MACE-MPA-0+D3(BJ) (machine-learned potential) gives K₂HgTiTe₄ (space group I-42m) (-3% biaxial strain in the (001) plane) an average volume per atom of 31.5 A^3/atom.
DFT-PBE gives Mn₅Pd₁₅B (space group P4mm) an E_f of -0.23 eV per atom.
When SrTiO3 (Pm-3m) is measured, the Young's modulus is 285 GPa and the Debye temperature is 490 K. When SrTiO3 (cubic perovskite, Pm-3m) is measured, the shear modulus is 117 GPa. When SrTiO3 (perovskite structure, Pm-3m) is measured, the longitudinal speed of sound is 8.03 km/s (polycrystal). When SrTiO3 (perovskite, cubic, Pm-3m) is measured, the Poisson's ratio is 0.226 (298 K, Hill average of single-crystal constants, ultrasonic pulse) and the transverse speed of sound is 4.778 km/s (298 K, Hill average of single-crystal constants, ultrasonic pulse). rigid-ion Morse (force field) gives SrTiO3 (space group P4mm) (remark: doubtful) a GH of 96.31 GPa, an E_VRH of 242.8 GPa, a Poisson's ratio νH in the Hill approximation of 0.261, an isotropic aggregate VP of 7.675 km/s, a transverse elastic wave velocity in the polycrystal of 4.368 km/s and an elastic-constant Debye temperature TD of 630.1 K.
SCAN predicts that ordered Zr₀.₅Ti₀.₅Si (space group Pmmn) (on the lattice of ZrTiGe2) has a computed E_gap of 0.00 eV.
PBEsol+U predicts that LiCuS (space group F-43m) has a lowest ω_opt(Γ) (< 0 if imaginary) of 180.2 cm^-1 and an ε∞ (isotropic average) of 6.361.
DFT (LDA) predicts that a sheet of FeBr2 (on the lattice of FeCl2) has a net magnetic moment μ of 1.33 Bohr magnetons per atom.
DFT (LDA) predicts that Cs₂Te (space group P6₃/mmc) has an average volume per atom of 42.9 A^3/atom.
PET-MAD-S 1.6 (machine-learned potential) predicts that Ta2W2C3N (space group Fmm2) (-4.5% biaxial strain in the (001) plane) has an average volume per atom of 10.1 A^3/atom.
PET-OMAD-S (machine-learned potential) predicts that ordered NbAs₀.₅P₀.₅ (space group Imm2) (+3.6% shear strain between [100] and [010]) has a strain energy of 10.35 meV per atom and a shear stress of 5.657 GPa.
DFT (LDA) gives NaZnCO₃F (space group P-6m2) (at 6 GPa) an average electron effective mass of 0.44 m_e.
LAK predicts that TaMoSe4 (space group P-6m2) has a density of states N(E) averaged over approximately EF ± 0.2 eV of 0.396 states/eV per atom.
DFT-r2SCAN gives TeMoO₆ (space group Cmmm) an E_f of -1.43 eV per atom.
r²SCAN+D3(BJ) predicts that wurtzite AlP (space group P63mc) has a GH of 49.90 GPa, an E_VRH of 126.9 GPa, an elastic stiffness constant C11 of 166.3 GPa, an elastic stiffness constant C12 of 64.17 GPa and an elastic stiffness constant C13 of 45.87 GPa.
DFT-r2SCAN predicts that AlNbO4 (space group Pnc2) has an average volume per atom of 10.1 A^3/atom.
DFT-PBE gives Mg2Bi (space group I4/mmm) a density of states N(E) averaged over approximately EF ± 0.2 eV of 0.444 states/eV per atom, a mean magnitude of the group velocity on the Fermi surface of 9.721 10⁵ m/s and a ΔE relative to P6/mmm of -89.75 meV per atom.
DFT-PBEsol gives ZrTaCSi (space group R3m) a density of states N(E) averaged over approximately EF ± 0.2 eV of 0.607 states/eV per atom and a mean magnitude of the group velocity on the Fermi surface of 4.286 10⁵ m/s.
PET-MAD-S 1.6 (machine-learned potential) gives YGa₂N₃ (space group P-3m1) an elastic stiffness constant C44 of 92.40 GPa, a Poisson's ratio νH in the Hill approximation of 0.303, an isotropic aggregate VP of 7.046 km/s, a transverse elastic wave velocity in the polycrystal of 3.748 km/s and an elastic-constant Debye temperature TD of 559.8 K.
DFT-PBE predicts that Ti₃N₂O₃ (space group Cmc2₁) (+1.6% biaxial strain in the (001) plane) has a distance from oxygen to the furthest atom in its first coordination sphere of 2.221 Å and a (001) out-of-plane strain of -1.170 %.
DFT (LDA) gives ordered Hg₀.₅Zn₀.₅S (space group Cm) (-1.5% uniaxial strain along [010]) a harmonic average of the effective mass of holes over crystal directions of 0.230 m_e, a strain energy of 0.980 meV per atom and a longitudinal stress in uniaxial tension (+) or compression (−) of -0.938 GPa.
Experimentally, Cu2O (Pn-3m) has a Poisson's ratio of 0.455 (Cu2O type, Hill average from single-crystal elastic constants, ultrasonic pulse), a longitudinal speed of sound of 4.5 km/s (single crystal) and a Debye temperature of 188 K (cuprite, 298 K). PBE+D3(BJ) predicts that cuprite Cu₂O has a Poisson's ratio νH in the Hill approximation of 0.479, an isotropic aggregate VP of 4.600 km/s, a transverse elastic wave velocity in the polycrystal of 0.920 km/s and an elastic-constant Debye temperature TD of 133.2 K.
SCAN gives ScAlO₃ (space group I4/mcm) (remark: doubtful: it includes the strain energy of another functional's geometry) an E_f of -3.48 eV per atom.
HSE03 predicts that orthorhombic LaYO₃ has a computed direct band gap of 6.097 eV.
DFT-PBEsol gives Na₂SeO (space group P31m) an average volume per atom of 19.2 A^3/atom.
Tersoff (force field) gives 4H-Ge (+2% biaxial strain in the (0001) plane) a strain energy of 9.984 meV per atom and an average in-plane stress (σxx + σyy)/2 (tensile > 0) of 3.411 GPa.